Simulation summary

Pb₃Si₂C₃ [P3m1] by r2SCAN (remark: doubtful: it includes the strain energy of another functional's geometry) -> formation energy 0.87 eV/atom
Y2In3AlN6 [Cm] by LDA (remark: doubtful: it includes the strain energy of another functional's geometry) -> formation energy -1.09 eV/atom
Ga2AlN3 [P3m1], P3m1 order with 33% unlike pairs by PET-OMAD-S+D3(BJ) (machine-learned potential) -> formation energy -0.97 eV/atom
Cs₂TiBrI₅ [I4mm] by r2SCAN -> formation energy -1.55 eV/atom
CuInO₂ [P3m1] by SevenNet-0 (machine-learned potential) -> formation energy -0.91 eV/atom
IrPt₃Si₄ [Pm] by LDA (remark: doubtful: it includes the strain energy of another functional's geometry) -> formation energy -0.73 eV/atom
HfZr3O8 [P-4m2] by PBE -> formation energy -3.42 eV/atom
PbSiC₂ [Pmm2] by rSCAN (remark: doubtful: it includes the strain energy of another functional's geometry) -> formation energy 0.88 eV/atom
TiMoN2 [Cc] by r2SCAN (remark: doubtful: it includes the strain energy of another functional's geometry) -> formation energy -1.14 eV/atom
In4AlP4Bi [Cm] by SevenNet-0 (machine-learned potential) -> formation energy -0.19 eV/atom
ZnGeAs₂ [P4̄m2] by SevenNet-l3i5 (machine-learned potential) -> formation energy -0.16 eV/atom; vs experimental value: ZnGeAs2 (I-42d): formation enthalpy -0.19 eV/atom
InAuPdBi [F4̄3m] by r2SCAN -> formation energy 0.13 eV/atom
Zn₄SSe₃ [Pm] by SevenNet-0 (machine-learned potential) -> formation energy -0.73 eV/atom
Hf₃GeO₈ [Pmmm] by PBEsol -> formation energy -3.11 eV/atom
Hf2Mo3N5 [R-3m] by optB88-vdW (remark: doubtful: it includes the strain energy of another functional's geometry) -> formation energy -0.92 eV/atom
SrCd2S3 [Cmmm] by AM05 -> formation energy -0.92 eV/atom
Ba₃Pb₂ [P4₃2₁2] by PBEsol (remark: doubtful: it includes the strain energy of another functional's geometry) -> formation energy -0.61 eV/atom
GaAl₅N₆ [Pm] by PBEsol -> formation energy -1.35 eV/atom
InP [P6₃/mmc] by PBE -> formation energy 0.07 eV/atom; vs experimental value: InP (F-43m): formation enthalpy -88.7 kJ/mol (298 K)
SiC [P3m1] by r2SCAN -> formation energy -0.36 eV/atom; vs experimental value: SiC (F-43m): formation enthalpy -73.1 kJ/mol, or -0.379 eV per atom (give or take 0.033, at 298 K)
W₂TiVO₈ [Cmm2] by PBEsol -> formation energy -2.39 eV/atom
Nb2MoSi6 [Immm] by PET-OMat-S (machine-learned potential) -> formation energy -0.45 eV/atom
Mn₂PI [P3m1] by LDA (remark: doubtful: it includes the strain energy of another functional's geometry) -> formation energy 0.20 eV/atom
Zn₂PF [P6̄m2] by PBE+D3(BJ) -> formation energy -0.83 eV/atom